| Crystal | Space group | experiment | Functional | Remark | Result |
|---|---|---|---|---|---|
| La₂AgIn | Fm3̄m | - | PBE | - | highest magnetic moment on any atom 0.09 μ_B; magnetization 0.04 T; modulus of the electron spin polarization P(E_F) 19 %; energy gain of the FM state over the most stable alternative spin configuration 2 meV per magnetic atom |
| MnAl₂Te₄ | I4̄ | - | r2SCAN+rVV10 | - | highest magnetic moment on any atom 4.38 μ_B; magnetization 0.00 T; energy gain of the FM state over the most stable alternative spin configuration -5 meV per magnetic atom |
| TiMn₂Fe₄Ga₆ | Immm | - | r2SCAN | - | highest magnetic moment on any atom 2.89 μ_B; magnetization 0.84 T; modulus of the electron spin polarization P(E_F) 5 %; energy gain of the FM state over the most stable alternative spin configuration 43.3 meV per magnetic atom |
| BaGd₂PdO₅ | P4/mbm | - | PBE | - | highest magnetic moment on any atom 6.77 μ_B; magnetization 0.00 T; energy gain of the FM state over the most stable alternative spin configuration -4 meV per magnetic atom |
| UPS | P4/nmm | ordered moment = 1.6 μB (ZrSiS type, for U), saturation moment per atom = 0.3467 μB (5 K, spontaneous moment from easy-axis magnetisation) | PBE | - | highest magnetic moment on any atom 1.84 μ_B; magnetization 0.44 T; modulus of the electron spin polarization P(E_F) 82 %; energy gain of the FM state over the most stable alternative spin configuration 4 meV per magnetic atom |
| CoFe₂HfO₆ | R3 | - | r2SCAN+U | - | highest magnetic moment on any atom 3.96 μ_B; magnetization 0.75 T; energy gain of the FM state over the most stable alternative spin configuration -64 meV per magnetic atom |
| Fe₃Co₄Ga | Im3̄m | - | r2SCAN | - | highest magnetic moment on any atom 3.05 μ_B; magnetization 1.89 T; modulus of the electron spin polarization P(E_F) 64 %; energy gain of the FM state over the most stable alternative spin configuration 199 meV per magnetic atom |
| UON | Pnma | - | r2SCAN | - | highest magnetic moment on any atom 0.92 μ_B; magnetization 0.32 T; energy gain of the FM state over the most stable alternative spin configuration 18 meV per magnetic atom |
| Cr₂MoO₆ | P2₁2₁2 | - | r2SCAN+U | - | highest magnetic moment on any atom 2.44 μ_B; magnetization 0.76 T; energy gain of the FM state over the most stable alternative spin configuration 11 meV per magnetic atom |
| CsMn₂Zn₂Sb₃ | P6₃/mmc | - | r2SCAN+rVV10 | - | highest magnetic moment on any atom 4.14 μ_B; magnetization 0.00 T; energy gain of the FM state over the most stable alternative spin configuration -184.7 meV per magnetic atom |
| AgSe₂Br₆ | P1̄ | - | r2SCAN+rVV10 | - | highest magnetic moment on any atom 0.17 μ_B; magnetization 0.00 T; energy gain of the FM state over the most stable alternative spin configuration -16 meV per magnetic atom |
| CaMn₂Ga₂ | C2/m | - | r2SCAN | - | highest magnetic moment on any atom 3.83 μ_B; magnetization 0.00 T; modulus of the electron spin polarization P(E_F) 0.0 %; energy gain of the FM state over the most stable alternative spin configuration -129.6 meV per magnetic atom |
| RbCr2OS2 | Pmma | - | r2SCAN | - | highest magnetic moment on any atom 2.77 μ_B; magnetization 0.00 T; modulus of the electron spin polarization P(E_F) 0.0 %; energy gain of the FM state over the most stable alternative spin configuration -113 meV per magnetic atom |
| SrAgGe | P6₃/mmc | - | r2SCAN | - | highest magnetic moment on any atom 0.13 μ_B; magnetization 0.07 T; modulus of the electron spin polarization P(E_F) 54 %; energy gain of the FM state over the most stable alternative spin configuration 13.2 meV per magnetic atom |
| Na₅Ni₃F₁₈ | P312 | - | r2SCAN+U | - | highest magnetic moment on any atom 0.11 μ_B; magnetization 0.04 T; modulus of the electron spin polarization P(E_F) 100 %; energy gain of the FM state over the most stable alternative spin configuration 45 meV per magnetic atom |
| Mn3F8 | P-1 | - | r2SCAN+U | - | highest magnetic moment on any atom 4.16 μ_B; magnetization 1.02 T |
| Fe₇RhN | P4/mmm | - | r2SCAN | - | highest magnetic moment on any atom 3.15 μ_B; magnetization 2.35 T; modulus of the electron spin polarization P(E_F) 29 %; energy gain of the FM state over the most stable alternative spin configuration 6 meV per magnetic atom |
| hexagonal Laves phase HfCr₂ | - | - | r2SCAN | - | highest magnetic moment on any atom 2.07 μ_B; magnetization 0.03 T; modulus of the electron spin polarization P(E_F) 11 %; energy gain of the FM state over the most stable alternative spin configuration -18 meV per magnetic atom |
| Co₂O(SO₄) | C2/m | - | r2SCAN | - | highest magnetic moment on any atom 2.56 μ_B; magnetization 0.39 T; energy gain of the FM state over the most stable alternative spin configuration -18 meV per magnetic atom |
| LiMn3Co3P4 | P-6m2 | - | r2SCAN | - | highest magnetic moment on any atom 2.91 μ_B; magnetization 0.00 T; modulus of the electron spin polarization P(E_F) 0.0 %; energy gain of the FM state over the most stable alternative spin configuration -63.8 meV per magnetic atom |
| Rb₂LiNiF₆ | C2/m | - | r2SCAN+U | the magnetic order is undecided | highest magnetic moment on any atom 0.94 μ_B; magnetization 0.08 T; energy gain of the FM state over the most stable alternative spin configuration 0.0 meV per magnetic atom |
| CrAsO3 | Pnma | - | r2SCAN+U | the magnetic order is undecided | highest magnetic moment on any atom 2.51 μ_B; magnetization 0.66 T; energy gain of the FM state over the most stable alternative spin configuration 0.0 meV per magnetic atom |
| Ba₂MnNbO₆ | I4/mmm | - | r2SCAN+U+rVV10 | - | highest magnetic moment on any atom 3.32 μ_B; magnetization 0.00 T; energy gain of the FM state over the most stable alternative spin configuration -9.8 meV per magnetic atom |
| Rb₂OsSbO₆ | Fm3̄m | - | r2SCAN | - | highest magnetic moment on any atom 1.32 μ_B; magnetization 0.00 T; modulus of the electron spin polarization P(E_F) 0.0 %; energy gain of the FM state over the most stable alternative spin configuration -53.2 meV per magnetic atom |